crystal & symmetry & case & measured & functional & remark & result \\
\hline
AgAlTe2 & I-42d & Pt substituting for Ag, 1 in 8 & undoped AgAlTe2 (I-42d): band gap = 2.27 eV (300 K, room-temperature measurement quoted from Tell et al.) & HSE06 & doubtful & calculated maximum gap around the Fermi energy 0.858 eV \\
BeAg2GeSe4 & I-4 & S dopant on a Se site, on 1 of 16 sublattice sites & - & PBEsol & - & calculated maximum gap around the Fermi energy 0.616 eV; calculated HOMO-LUMO gap 0.616 eV \\
Bi$_2$OS$_2$ & Cmme, no. 67 & arsenic replacing sulfur ($\mathrm{As_{S}}$) (4-fold site), 1 in 12 & undoped Bi2OS2 (tetragonal layered, CeOBiS2 type, P4/nmm): band gap = 0.99 eV (powder, diffuse reflectance) & HSE06+D3(BJ) & doubtful: a missing or small moment may come from starting with too little spin, or none & calculated maximum gap around the Fermi energy 0.687 eV; calculated HOMO-LUMO gap 0.000 eV; total magnetic moment per cell 0.000 μB; largest local magnetic moment (spin contribution) 0.000 μB \\
Ca$_3$Al$_3$Si$_2$NbO$_{14}$ & P321, no. 150 & cobalt replacing aluminum ($\mathrm{Co_{Al}}$), 1 in 6 & - & HSE06 & - & calculated maximum gap around the Fermi energy 3.653 eV; calculated HOMO-LUMO gap 3.653 eV; total magnetic moment per cell 4 μB; largest local magnetic moment (spin contribution) 3.082 μB \\
MgZn3S2Se2 & R3m & neutral Zn interstitial, 32-atom cell & - & r2SCAN & - & calculated maximum gap around the Fermi energy 0.878 eV; calculated HOMO-LUMO gap 0.276 eV \\
CaSn$_4$Se$_5$ & Immm, no. 71 & neutral selenium vacancy defect ($\mathrm{Vac_{Se}}$) (site 1 of 3), 30-atom cell & - & r2SCAN & - & calculated maximum gap around the Fermi energy 0.293 eV; calculated HOMO-LUMO gap 0.293 eV \\
Cd$_2$B$_2$O$_5$ & P$\bar{1}$, no. 2 & mercury replacing boron ($\mathrm{Hg_{B}}$) (site 1 of 2), 1 in 8 & - & HSE06 & - & calculated maximum gap around the Fermi energy 1.861 eV; calculated HOMO-LUMO gap 1.861 eV; total magnetic moment per cell 1 μB; largest local magnetic moment (spin contribution) 0.493 μB \\
BaClBr & Pnma, no. 62 & - & - & LDA & - & calculated maximum gap around the Fermi energy 4.625 eV; calculated HOMO-LUMO gap 4.625 eV \\
MgPb3Sn2Te6 & P-1 & - & - & r2SCAN & - & calculated maximum gap around the Fermi energy 0.772 eV; calculated HOMO-LUMO gap 0.772 eV \\
NaSnBr3 & - & Cl substituting for Br (next to 3 Na and 3 Sn) in a sheet, 1 in 12 & - & r2SCAN & - & calculated maximum gap around the Fermi energy 2.720 eV; calculated HOMO-LUMO gap 2.720 eV \\
Mg$_2$STe & R3m, no. 160 & neutral sulfur vacancy defect ($\mathrm{Vac_{S}}$), 64-atom cell & - & MS0 & - & calculated maximum gap around the Fermi energy 2.140 eV; calculated HOMO-LUMO gap 2.140 eV \\
β1-K2ThF6 & - & substitutional O on the F site (10-fold site), O doping level: 5.56% & - & HSE06 & - & calculated maximum gap around the Fermi energy 3.945 eV; calculated HOMO-LUMO gap 3.945 eV; total magnetic moment per cell 1 μB; largest local magnetic moment (spin contribution) 0.916 μB \\
ilmenite LiNbO$_3$ & - & potassium replacing lithium ($\mathrm{K_{Li}}$), 1 in 8 & undoped LiNbO3 (R3c): optical gap = 3.8 eV (single crystal, approximate, absorption edge at 330 nm) & HSE06 & - & calculated maximum gap around the Fermi energy 5.500 eV; calculated HOMO-LUMO gap 5.500 eV \\
CoP$_2$O$_7$ & C2, no. 5 & nitrogen replacing oxygen ($\mathrm{N_{O}}$) (site 1 of 4), 1 in 21 & - & HSE06 & doubtful & calculated maximum gap around the Fermi energy 1.625 eV \\
Mg$_2$AgInTe$_4$ & I$\bar{4}$2m, no. 121 & lead replacing indium ($\mathrm{Pb_{In}}$), 1 in 5 & - & r2SCAN+rVV10 & - & calculated maximum gap around the Fermi energy 0.903 eV; calculated HOMO-LUMO gap 0.126 eV \\
orthorhombic SiSe2 & Ibam & - & SiSe2 (phase not stated): band gap = 2.4 eV & PBEsol & - & calculated maximum gap around the Fermi energy 1.528 eV; calculated HOMO-LUMO gap 1.528 eV \\
BaMg$_2$FeH$_8$ & P$\bar{3}$m1, no. 164 & copper replacing magnesium ($\mathrm{Cu_{Mg}}$), 1 in 6 & - & r2SCAN & - & calculated maximum gap around the Fermi energy 1.343 eV; calculated HOMO-LUMO gap 0.213 eV \\
ReCl$_2$Br$_2$ & Immm, no. 71 & neutral chlorine-on-bromine antisite defect ($\mathrm{Cl_{Br}}$) (site 1 of 2), 30-atom cell & - & HSE06+D3(BJ) & - & calculated maximum gap around the Fermi energy 2.161 eV; calculated HOMO-LUMO gap 2.161 eV; total magnetic moment per cell 0.000 μB; largest local magnetic moment (spin contribution) 1.389 μB \\
CaZrTi2O7 & C2 & F substituting for O (site 3 of 4), 1 in 21 & - & HSE06 & - & calculated maximum gap around the Fermi energy 3.456 eV; calculated HOMO-LUMO gap 2.107 eV; total magnetic moment per cell 1 μB; largest local magnetic moment (spin contribution) 0.694 μB \\
ilmenite-type ZnSnO$_3$ & - & silver replacing tin ($\mathrm{Ag_{Sn}}$), 1 in 8 & undoped ZnSnO3 (R-3): band gap = 3.7 eV (powder, optical absorption) & r2SCAN0 & doubtful & calculated maximum gap around the Fermi energy 1.379 eV \\
MgBeCd$_2$Te$_4$ & Cm, no. 8 & neutral beryllium vacancy defect ($\mathrm{Vac_{Be}}$), 48-atom cell & - & HSE06 & - & calculated maximum gap around the Fermi energy 2.069 eV \\
La3Mn2Sb3O14 & R-3m & Ge substituting for Sb, 1 in 6 & - & LDA & doubtful & calculated maximum gap around the Fermi energy 0.417 eV \\
zinc-blende ZnTe & - & germanium replacing tellurium ($\mathrm{Ge_{Te}}$), 1 in 16 & undoped ZnTe (F-43m): band gap = 2.28 eV (298 K) & MS0 & - & calculated maximum gap around the Fermi energy 1.228 eV; calculated HOMO-LUMO gap 0.000 eV \\
AgBC$_4$N$_4$ & P$\bar{4}$3m, no. 215 & tellurium replacing boron ($\mathrm{Te_{B}}$), 1 in 4 & - & EV93 & - & calculated maximum gap around the Fermi energy 2.020 eV; calculated HOMO-LUMO gap 0.787 eV \\